First-principles data

We ran MACE-MPA-0+D3(BJ) (machine-learned potential) on GaLuO3 in No. 44 and found that its minimum optical phonon frequency ω_min at the Γ point (imaginary modes negative) is -96.77 1/cm.
We ran r2SCAN+rVV10 on InVP2Cl2 in No. 6 and found that its net magnetization is 0.33 μB per atom.
When TiMo2Si6 in No. 21 (shear strain of +4.5% between the [010] and [001] directions) is calculated with r2SCAN, the density of states N(E) averaged over approximately E_F ± 0.2 eV is 0.358 states/eV per atom.
When LiFeP2O7 in No. 4 (-2% uniaxial strain parallel to [001]) is calculated with SevenNet-l3i5 (machine-learned potential) (remark: not the ground state), the mean atomic volume is 12.2 Å³ per atom. When unstrained LiFeP2O7 (P21) is measured, the volume is 11.51 Å³/atom (diffraction).
When MnCo2Ge in Fm-3m is calculated with PBEsol, the density of states N(E) averaged over approximately E_F ± 0.2 eV is 0.335 states/eV per atom, the Fermi-surface average of v_F is 4.919 10⁵ m/s, the degree of spin polarisation around E_F is 95.42 % and the maximum atom-resolved spin moment is 2.988 μ_B. When MnCo2Ge (Fm-3m) is measured, the ordered moment is 3.6 μB (L21, for Mn).
When ZrNbCN in P4/mmm is calculated with PET-MAD-S 1.6 (machine-learned potential), the mean atomic volume is 11.8 Å³ per atom.
When KNbSe2 in P63/mmc (-3% biaxial strain in the (0001) plane) is calculated with PBE, the computed direct gap E_g,dir is 1.297 eV.
We ran GW (G₀W₀@PBE) on LiAsO3 in No. 167 and found that its computed direct gap E_g,dir is 4.476 eV.